DFT-PBEsol gives tetragonal YSc2InN4 (I-4m2) a formation energy from the elements of -1.4 eV atom⁻¹.
rSCAN gives tetragonal ZrSi3O8 (P-4m2) (remark: doubtful) a hole eff. mass (directional harmonic avg.) of 1.871 m₀.
DFT-PBE gives WNBr (P-6m2) a DOS within ~0.2 eV of EF of 0.811 states/eV per atom.
AM05 gives trigonal Ga6N5P (P3m1) (remark: doubtful: it includes the strain energy of another functional's geometry) a formation energy from the elements of -0.5 eV atom⁻¹.
MACE-MPA-0 (machine-learned potential) predicts that NaLaTi2O6 (I-42m) has a volume of 12 Å^3/atom.
MACE-MPA-0+D3(BJ) (machine-learned potential) gives trigonal Sn4S5Se3 (P3m1) (+0.8% equibiaxial strain in (0001)) an E(ε) − E(0) of 1.356 meV per atom and an average in-plane normal stress (+ tensile, − compressive) of 1.129 GPa.
DFT-PBEsol gives hexagonal NiAgIn (P6_3/mmc) (remark: doubtful: it includes the strain energy of another functional's geometry) a formation energy from the elements of 0.2 eV atom⁻¹.
DFT-PBEsol gives cubic K2ReBr6 (Fm-3m) (remark: not the ground state) a largest on-site spin moment of 1.896 μ_B.
MACE-MPA-0 (machine-learned potential) gives BaSr2Pb3O9 (P-3m1) a volume of 16 Å^3/atom.
HSE06@PBE gives orthorhombic GaAl2N3 (Cmc2_1) (-2.4% equibiaxial strain in (001)) a calculated bandgap energy of 4.9 eV. As measured, GaAl2N3 (alloy, P63mc) has a band gap of 4.87 eV (film, optical transmittance and reflectance).
PBE+D3(BJ) gives hexagonal MoVS4 (P-6m2) (+1% equibiaxial strain in (0001)) a net spin moment of 0.1 μ_B/atom.
rVV10 predicts that TaMoSe3Te (P3m1) has a calculated bandgap energy of 0.0 eV.
SevenNet-l3i5 (machine-learned potential) gives monoclinic W2GeSi3 (Pm) (uniaxially strained by -1.5% along [001]) a volume of 14 Å^3/atom.
PBE+D3(BJ) gives hexagonal AsVSe4 (P-6m2) a net spin moment of 0.2 μ_B/atom.
DFT-PBE predicts that monoclinic InGaO3 (Cm) (uniaxially strained by -2% along [010]) (remark: doubtful) has a hole eff. mass (directional harmonic avg.) of 1.934 m₀.
DFT-PBE gives tetragonal Fe3CoMnNi (P4mm) (remark: doubtful) a net spin moment of 1.1 μ_B/atom.